Sr2Pt2In (C2/c): theory against experiment

### Volume
| source | value | notes |
|---|---|---|
| r2SCAN+rVV10 | 24.77 Å³/atom | calculated |
| PBE | 25.75 Å³/atom | calculated |
| PET-OMat-S (machine-learned potential) | 25.83 Å³/atom | calculated |
| MACE-MPA-0 (machine-learned potential) | 25.86 Å³/atom | calculated |
| PBEsol | 24.45 Å³/atom | calculated |
| r2SCAN | 25.18 Å³/atom | calculated |
| experiment | 24.86 Å³/atom | diffraction |